| Compound | Symmetry | Theory | Remark | Highest zone-center phonon frequency [cm⁻¹] | expt. |
|---|---|---|---|---|---|
| Co2Ir4GaAl | P4/mmm | DFT (PBEsol) | without LO-TO splitting | 345 | - |
| PbTe | P63/mmc | r2SCAN meta-GGA | without LO-TO splitting | 101 | PbTe (Fm-3m): highest zone-centre phonon = 31.69 cm⁻¹ (300 K, zone-centre TO phonon) |
| orthorhombic Zr2LaGe | Cmcm, orthorhombic | MACE-MPA-0 (machine-learned potential) | without LO-TO splitting | 146 | - |
| orthorhombic Pt6NiFe5 | Immm, orthorhombic | SevenNet-l3i5 (machine-learned potential) | not the ground state; without LO-TO splitting | 253 | - |
| HfTa2SiC4 | R3m | SevenNet-l3i5 (machine-learned potential) | without LO-TO splitting | 685 | - |
| tetragonal CoPtGeSi | P4mm, tetragonal | HSE06 hybrid DFT | doubtful: a missing or small moment may come from starting with too little spin, or none; without LO-TO splitting | 378 | - |
| Ni2InCuSn4 | P-3m1 | SevenNet-l3i5 (machine-learned potential) | without LO-TO splitting | 209 | - |
| rhombohedral Al5In2As4Sb3 | R3m, rhombohedral | PET-OMat-S (machine-learned potential) | without LO-TO splitting | 358 | - |
| cubic RhTiLiGe | F-43m, cubic | DFT-LDA | without LO-TO splitting | 443 | - |
| monoclinic HgCu2GeS3Se | Cm, monoclinic | PET-OMAD-S (machine-learned potential) | without LO-TO splitting | 352 | - |
| tetragonal CuPdAsO | P4/nmm, tetragonal | SevenNet-l3i5 (machine-learned potential) | without LO-TO splitting | 398 | - |
| Ag4PbBi | F-43m | DFT-LDA | without LO-TO splitting | 223 | - |
| orthorhombic RhNb2 | Fmmm, orthorhombic | PET-OMat-S (machine-learned potential) | without LO-TO splitting | 211 | - |
| tetragonal Mo3Ru5 | P4/mmm, tetragonal | HSEsol | without LO-TO splitting | 306 | - |
| tetragonal Co5Al4 | I4/mmm, tetragonal | MACE-MPA-0 (machine-learned potential) | without LO-TO splitting | 399 | - |
| tetragonal Co3YPu4 | I4/mcm, tetragonal | r2SCAN meta-GGA | doubtful; without LO-TO splitting | 229 | - |